Computed values

Al3GaN4 (No. 156) was studied in DFT (LDA), where its computed band-gap energy equals 3.6 eV. Experiment gives Al0.75Ga0.25N (alloy, wurtzite, P63mc) a band gap of 5.25 eV (film, 300 K, deep-UV photoluminescence).